{"formula": "Si3C", "sg": "P-4m2", "xc": "r2SCAN", "lattice parameter a [angstrom]": 3.427, "lattice parameter c [angstrom]": 4.999}
{"formula": "In3ScO6", "sg": "R3", "xc": "r2SCAN", "lattice parameter a [angstrom]": 5.472, "lattice parameter c [angstrom]": 14.55, "mass per unit volume [g/cm^3]": 6.408, "average nearest-neighbor distance [angstrom]": 2.109, "average distance between In and its 6 nearest neighbours [angstrom]": 2.199}
{"formula": "dhcp aluminum", "case": "substitutional Pb (PbAl) (site 1 of 2), +2% (0001) epitaxial strain, dopant fraction 1/36", "xc": "PBEsol", "lattice parameter a [angstrom]": 2.893, "lattice parameter c [angstrom]": 9.398, "average distance from the dopant site to its 12 nearest neighbors [angstrom]": 2.986, "change in cell volume per atom [%]": 2.115}
{"formula": "GeSiO4", "sg": "Cmmm", "case": "+1% biaxial strain in the (001) plane, {001} in the parent tetragonal cell", "xc": "PBEsol", "lattice parameter a [angstrom]": 6.145, "cell length b [angstrom]": 6.202, "lattice parameter c [angstrom]": 2.780}
{"formula": "Sb4AsPS4", "sg": "Cm", "xc": "PBEsol", "lattice parameter a [angstrom]": 10.51, "cell length b [angstrom]": 3.925, "lattice parameter c [angstrom]": 12.11}
{"formula": "VTiSi4", "sg": "F222", "xc": "PBEsol", "lattice parameter a [angstrom]": 4.660, "cell length b [angstrom]": 8.055, "lattice parameter c [angstrom]": 8.418, "mass per unit volume [g/cm^3]": 4.438, "average nearest-neighbor distance [angstrom]": 2.489, "minimum distance between any two atoms [angstrom]": 2.480}
{"formula": "WZr2Hf2C5", "sg": "R-3m", "xc": "PBEsol", "lattice parameter a [angstrom]": 3.230, "lattice parameter c [angstrom]": 39.66}
{"formula": "In5P4As", "sg": "I-4m2", "xc": "PBE", "lattice parameter a [angstrom]": 4.249, "lattice parameter c [angstrom]": 29.98}
{"formula": "Co6ZrGe6", "sg": "P-31m", "case": "Si replacing Ge (SiGe) (site 3 of 3), sublattice concentration 1/18", "xc": "PBE", "lattice parameter a [angstrom]": 5.059, "lattice parameter c [angstrom]": 7.753, "average distance from the dopant site to its 6 nearest neighbors [angstrom]": 2.375, "change in cell volume per atom [%]": -0.491}
{"formula": "NbTaS3Se", "sg": "P3m1", "case": "Bi replacing Ta (BiTa), sublattice concentration 1/4", "xc": "PBE+D3(BJ)", "lattice parameter a [angstrom]": 3.414, "lattice parameter c [angstrom]": 11.78, "average distance from the dopant site to its 6 nearest neighbors [angstrom]": 2.703, "change in cell volume per atom [%]": 4.786}
{"formula": "Ga2CuLiSe4", "sg": "I-4", "xc": "r2SCAN", "lattice parameter a [angstrom]": 5.702, "lattice parameter c [angstrom]": 11.04}
{"formula": "sodium cuprate(III)", "sg": "C2/m", "experimental value": "a = 6.351, b = 2.747, c = 6.103 Å (powder, time-of-flight neutron diffraction, on the paper's own axes)", "xc": "PBE", "lattice parameter a [angstrom]": 6.665, "cell length b [angstrom]": 2.771, "lattice parameter c [angstrom]": 6.121, "mass per unit volume [g/cm^3]": 4.032, "average nearest-neighbor distance [angstrom]": 1.992, "average distance between Na and its 6 nearest neighbours [angstrom]": 2.419}
{"formula": "Ga3InSb4", "sg": "Amm2", "xc": "PBE", "lattice parameter a [angstrom]": 4.463, "cell length b [angstrom]": 8.935, "lattice parameter c [angstrom]": 12.62}
{"formula": "In5P3As2", "sg": "R3m", "xc": "PBEsol", "lattice parameter a [angstrom]": 4.217, "lattice parameter c [angstrom]": 51.62, "mass per unit volume [g/cm^3]": 5.118, "average nearest-neighbor distance [angstrom]": 2.564, "minimum distance between any two atoms [angstrom]": 2.546}
{"formula": "2H-silicon carbide", "experimental value": "a = 3.08, c = 5.05 Å (2H (wurtzite)), density 3.2 g/cm³ (2H wurtzite, single crystal, X-ray density, X-ray diffraction)", "xc": "PBEsol", "lattice parameter a [angstrom]": 3.075, "lattice parameter c [angstrom]": 5.047, "mass per unit volume [g/cm^3]": 3.221, "average nearest-neighbor distance [angstrom]": 1.883, "closest contact distance among atoms other than hydrogen [angstrom]": 1.883}
{"formula": "FeCoNi", "sg": "I4mm", "case": "Mn substituting for Co, 1 in 9", "xc": "PBEsol", "lattice parameter a [angstrom]": 2.453, "lattice parameter c [angstrom]": 10.73, "average distance from the dopant site to its 12 nearest neighbors [angstrom]": 2.497, "change in cell volume per atom [%]": 0.855}
{"formula": "NbTiPb2O6", "sg": "P4/mmm", "case": "N replacing O (NO) (next to 1 Nb and 1 Ti), sublattice concentration 1/18", "xc": "PBEsol", "lattice parameter a [angstrom]": 3.976, "lattice parameter c [angstrom]": 8.000, "average distance from the dopant site to its 2 nearest neighbors [angstrom]": 1.968, "change in cell volume per atom [%]": 0.086}
{"formula": "Nb2CP MAX phase", "case": "O replacing C (OC), sublattice concentration 1/8", "xc": "r2SCAN", "lattice parameter a [angstrom]": 3.310, "lattice parameter c [angstrom]": 11.52, "average distance from the dopant site to its 6 nearest neighbors [angstrom]": 2.323, "change in cell volume per atom [%]": 0.141}
{"formula": "Ge3Si3N8", "sg": "R3", "case": "Sb substituting for Ge, 1 in 6", "xc": "r2SCAN", "lattice parameter a [angstrom]": 9.389, "lattice parameter c [angstrom]": 5.869, "average distance from the dopant site to its 4 nearest neighbors [angstrom]": 2.055, "change in cell volume per atom [%]": 3.446}
{"formula": "Mo3ZrTe8", "sg": "Pm", "case": "In replacing Mo (InMo) (site 2 of 3), sublattice concentration 1/6", "xc": "rVV10", "lattice parameter a [angstrom]": 6.803, "cell length b [angstrom]": 3.711, "lattice parameter c [angstrom]": 13.48, "average distance from the dopant site to its 8 nearest neighbors [angstrom]": 3.097, "change in cell volume per atom [%]": 4.077}
{"formula": "AlNb", "sg": "Cmmm", "case": "Zn replacing Al (ZnAl) (site 2 of 2), 8.33% Zn substitution", "xc": "PBEsol", "lattice parameter a [angstrom]": 3.992, "cell length b [angstrom]": 12.85, "lattice parameter c [angstrom]": 3.827, "average distance from the dopant site to its 12 nearest neighbors [angstrom]": 2.856, "change in cell volume per atom [%]": -0.403}
{"formula": "WTaSi4", "sg": "P-1", "xc": "r2SCAN", "lattice parameter a [angstrom]": 3.238, "cell length b [angstrom]": 4.593, "lattice parameter c [angstrom]": 6.485, "mass per unit volume [g/cm^3]": 9.474, "average nearest-neighbor distance [angstrom]": 2.632, "average distance between Ta and its 10 nearest neighbours [angstrom]": 2.662}
{"formula": "SrBa", "sg": "Pm-3m", "case": "Eu replacing Ba (EuBa), sublattice concentration 1/16", "xc": "PBE", "lattice parameter a [angstrom]": 4.884, "average distance from the dopant site to its 8 nearest neighbors [angstrom]": 4.146, "change in cell volume per atom [%]": -1.183}
{"formula": "Zr3ScSi4", "sg": "Imm2", "xc": "PBE", "lattice parameter a [angstrom]": 3.804, "cell length b [angstrom]": 7.501, "lattice parameter c [angstrom]": 9.964, "mass per unit volume [g/cm^3]": 5.035, "average nearest-neighbor distance [angstrom]": 2.600, "minimum distance between any two atoms [angstrom]": 2.452}